First-principles data

Compound & Space group & Case & measured & Theory & Remark & Result \\
\hline
N & R$\bar{3}$c & - & - & HSE06+D3 & - & mean distance to the nearest neighbour 1.102 Å; shortest distance from N to its first shell of neighbours 1.101 Å; longest distance from N to its first shell of neighbours 1.102 Å \\
La$_4$SeS$_3$O$_4$ & Cm & at a pressure of 4 GPa & - & DFT-PBEsol & - & volume 18.5 Å³ per atom \\
Li4TiS4 & I-42m & - & - & DD-RSH-CAM & - & calculated smallest direct gap 4.935 eV \\
TiSi & P213 & on the lattice of MnSi & unstrained TiSi (Pnma): band gap 0 eV (metallic, no gap) & DFT-HSE06 & - & calculated band gap 0.00 eV \\
WCo7 & Fm-3m & -1% biaxial strain in the (001) plane & - & DFT-PBEsol & - & magnetic moment 0.95 μB per atom \\
Ta$_2$Co & I4/mcm & -3% strain applied along the [110] axis & unstrained Ta2Co (I4/mcm): volume 15.49 Å³/atom (diffraction) & DFT-r2SCAN & - & volume 15.2 Å³ per atom \\
Te & Pm$\bar{3}$m & - & Te (metallic, P3121): density 6.25 g/cm³ (293 K) & DFT-PBEsol & - & density 6.775 g/cm³; mean distance to the nearest neighbour 3.151 Å; lattice constant a 3.151 Å; mean distance from the Te site to its 6 nearest neighbours 3.151 Å \\
YNiGe & P6$_3$/mmc & - & - & PET-OMat-S (machine-learned potential) & - & lowest optical phonon at the zone centre (negative if imaginary) -31.35 cm⁻¹ \\
RbBaHgBi & F$\bar{4}$3m & - & - & PET-MAD-S 1.6 (machine-learned potential) & without LO-TO splitting & highest zone-center phonon 88 cm⁻¹ \\
Ni$_2$CuIn & Pmmn & - & - & PET-OMat-S (machine-learned potential) & - & lowest optical phonon at the zone centre (negative if imaginary) 87.41 cm⁻¹ \\
BClBrI & P2$_1$/m & under biaxial strain of -0.5% in the (010) plane & - & evGW0@r²SCAN & - & calculated smallest direct gap 6.883 eV \\
Ag2InBS4 & I-4 & - & - & DD-RSH-CAM & - & calculated band gap 2.42 eV \\
Cu$_4$Cd$_2$HfSnS$_8$ & Amm2 & +0.8% strain applied along the [100] axis & - & DFT-HSE06 & - & volume 21.5 Å³ per atom \\
NiBiF5 & C2/c & spins up-down-up-down & - & DFT-PBEsol & - & mean distance to the nearest neighbour 2.015 Å \\
Ca$_2$La$_2$Pd$_2$CuAg & Cm & at a pressure of 0.5 GPa & - & DFT-PBEsol & - & density of states within about 0.2 eV of the Fermi level 0.685 states/eV per atom \\
Nb$_2$PtPd$_3$ & Pmm2 & under biaxial strain of -0.75% in the (100) plane & - & PET-OMAD-S (machine-learned potential) & - & volume 15.2 Å³ per atom \\
beta-BeO & - & - & volume 6.97 Å³/atom (diffraction) & Tersoff (force field) & doubtful: the cell isn't fully relaxed & volume 7.9 Å³ per atom \\
Hf4Pt4Zn3Cd & P-1 & - & - & DFT-PBEsol & - & density of states within about 0.4 eV of the Fermi level 0.421 states/eV per atom \\
Pd$_6$Mn$_5$Fe & C2/m & - & - & DFT-PBEsol & not the ground state & density of states within about 0.4 eV of the Fermi level 0.768 states/eV per atom; spin polarisation near the Fermi level -39.80 %; largest spin moment on one atom 3.785 μB \\
FeBSi & C2/m & - & - & DFT-PBEsol & - & formation energy -0.37 eV per atom \\
BiZnSbO & P4/nmm & - & - & DFT-r2SCAN & - & volume 20.5 Å³ per atom \\
RbPH & P1 & - & - & DFT-r2SCAN & - & formation energy -0.41 eV per atom \\
HgCu5 & P4/mmm & - & - & r²SCAN+D4+SOC & - & calculated band gap 0.00 eV \\
Ca$_2$Al$_3$GaTe$_8$ & C2 & - & - & LAK & - & calculated band gap 2.47 eV \\